Simulation summary

## AgMg3Sr4 (P4/mmm, tetragonal), (001) slab, outermost layer half a layer of Ag, subsurface Sr
DFT-r2SCAN results
γ_surf: 0.58 J/m2

## UAsP (P4/nmm), (101) surface, ending in P over As
DFT-r2SCAN results
workfunction: 4.87 eV

## CuHoPb (P63mc, hexagonal), (0001) slab, outermost layer half a layer of Ho, subsurface Cu and, on the other side, outermost layer half a layer of Ho, subsurface Pb
DFT-r2SCAN results
surface energy averaged over both terminations: 1.40 J/m2
mean direction-averaged surface stress (tensile positive): 0.1 N/m

## O3SnTi (P21/m, monoclinic), Ti_Sn, at the chemical potential limit most favorable to the defect
r²SCAN+rVV10 with HSE06 band edges results
defect formation energy ΔHD,q (q = 0, EF = EV): 3.02 eV
defect formation energy ΔHD,q (q = -1, EF = EV): 5.79 eV
defect formation energy ΔHD,q (q = -2, EF = EV): 8.03 eV
defect formation energy ΔHD,q (q = -3, EF = EV): 10.61 eV

## S3Y2 (Pnma, orthorhombic), (101) slab, outermost layer S, subsurface S and YS
DFT-r2SCAN results
scalar surface stress ½ Tr f (positive if tensile): 1.0 N/m

## wurtzite CdSe, Cd and Se on each other's sites, charge: 0
r²SCAN+rVV10 results
remark: ends as another defect, in which an exchanged atom lies far from the site that it was given
formation energy of a close antisite pair: 5.09 eV

## 2H-MoS2 (P63/mmc, hexagonal), K_Mo
DFT-HSE06 results
zero-phonon line for electron capture in charge state -1: 0.75 eV
reorganization energy for electron capture by the q = -1 defect: 0.19 eV
average phonon energy ⟨ħω⟩ for electron trapping at a defect of charge -1: 22 meV
lower-bound Huang-Rhys factor for capture of an electron by the defect with charge -1: 8.9
classical ΔEb for nonradiative electron capture at charge -1: 0.41 eV
peak emission energy Eem for electron capture at charge -1 (if radiative): 0.56 eV

## O6TiVY2 (P21/c, monoclinic), (010) slab, outermost layer O, subsurface O and Y
r²SCAN+U results
γ_surf: 1.50 J/m2

## LuNixCr1−xO3 (x = 0.75) (P21/c, monoclinic), random alloy
r²SCAN+U results
mixing energy: -0.1 meV per atom
interaction parameter Ω: -0.002 eV per shared site
net spin magnetization: 0.30 μ_B/atom
calculated density: 8.89 g/cc
excess volume over the linear Vegard interpolation between end members: 0.8 %

## CuP2Y (P4/nmm, tetragonal), (001) slab, outermost layer half a layer of P, subsurface Y
DFT-r2SCAN results
γ_surf: 1.19 J/m2

## monoclinic Cl3CsSn (P21/c, monoclinic), (011) slab, outermost layer Cl, subsurface Cl and 2 Cs, from the bulk band edges
r²SCAN+rVV10 results
CBM depth below vacuum: 2.71 eV
observed: Cl3CsSn (Pm-3m): electron affinity 3.47 eV (film, IPES aligned with DFT DOS)

## CuF3 (C2/m, monoclinic)
r²SCAN+rVV10 results
calculated minimum direct band gap: 1.78 eV

## BaTeO3 (P21/m), Sb on Te's site
r²SCAN with HSE06 band edges results
remark: further charges may be stable
acceptor ionization energy (-1/0): 1.68 eV
(-1/0) defect level below the bottom of the conduction band: 2.22 eV

## FeAuF6 (R-3), (11-20) surface, ending in F over F and F, from the bulk band edges
DFT-HSE06 results
ionization potential (IP): 10.02 eV

## Se2Si (P21/c, monoclinic), B_Si, reduced coordinates (0.36, 0.2, 0.36), position 4e
DD-RSH-CAM results
(0/+1) defect level above the top of the valence band: 0.78 eV
donor ionization energy (0/+1): 3.08 eV
acceptor ionization energy (-1/0): 1.22 eV
(-1/0) defect level below the bottom of the conduction band: 2.64 eV

## BeCdS2 (Pna21, orthorhombic), self-trapped electron
DFT-r2SCAN results
remark: no self-trapped carrier was found
trapping energy E_trap: 0.00 eV

## β-Ga2O3, Mo interstitial migration, q = +4, unpaired electrons: 2
DFT-r2SCAN results
remark: r2SCAN's barrier changed by +0.31 eV from the smaller supercell to the larger, so it may not be converged in the cell's size; In r2SCAN a form with the displaced host atom further from the guest, or the host further rearranged, lies up to 0.3 eV below the lowest compact form
migration barrier Em in the [0 0 1] direction: 1.30 eV

## Br2FLa2N (Ibam, orthorhombic), Va_Br
DFT-HSE06 results
(0/+1) defect level above the top of the valence band: 3.20 eV
donor ionization energy (0/+1): 0.56 eV

## CGa6Ti10 (P-31m, trigonal), Va_C^×, C-rich regime
DFT-r2SCAN results
defect formation energy: 2.45 eV

## As2CaZn2 (P-3m1, trigonal), Va_As
r²SCAN with HSE06 band edges results
ZPL for capture of a valence-band hole (initial charge state 0): 0.78 eV
Franck–Condon relaxation energy on hole trapping by the 0 charge state: 0.28 eV
mean phonon energy of the q → q + 1 hole-capture transition with q = 0: 19 meV
lower bound to the Huang-Rhys S factor for hole capture at a centre in charge state 0: 14.6
classical hole capture barrier (q = 0): 0.23 eV
emission maximum assuming radiative hole capture by a center of charge 0: 0.50 eV

## α-Al2O3 (R-3c, rhombohedral), F_O
PBE0 results
metastable (0/+1) defect level above the top of the valence band: 8.44 eV
metastable acceptor ionization energy (-1/0): 7.37 eV

## AlB2-type B2Nb, Va_Nb^×, Nb-rich regime
DFT-r2SCAN results
formation energy without structural relaxation: 1.52 eV
ΔM_net: 0.0 μB

## ScxMg1−xPd3 (x = 0.75) (Pm-3m, cubic), random alloy
DFT-r2SCAN results
mixing energy: 0.1 meV per atom
interaction parameter Ω: 0.003 eV per shared site
calculated density: 9.57 g/cc
excess volume over the linear Vegard interpolation between end members: 0.1 %

## Au2In2La (I4/mmm, tetragonal), (101) slab, outermost layer half a layer of La, subsurface In
DFT-r2SCAN results
scalar surface stress ½ Tr f (positive if tensile): 0.4 N/m